[TM] H2MnPCO6 (C2/m): calculated maximum gap around the Fermi energy = 1.889 eV, calculated E_LUMO − E_HOMO = 1.889 eV
[HSE06] orthorhombic IrCuGeS4 (Imma), neutral H_i defect, 28-atom host supercell: calculated maximum gap around the Fermi energy = 0.926 eV, calculated E_LUMO − E_HOMO = 0.000 eV
[HSE06] rhombohedral TaBiBa2O6, Ni_Ta defect, 1-in-4 replacement: calculated maximum gap around the Fermi energy = 1.227 eV, calculated E_LUMO − E_HOMO = 0.000 eV [observed: TaBiBa2O6 (R-3): band gap = 3.2 eV (film, 40 nm, optical absorption)]
[LDA] triclinic HfSSe (P-1), P_S defect, 1-in-12 replacement: calculated maximum gap around the Fermi energy = 0.503 eV, calculated E_LUMO − E_HOMO = 0.000 eV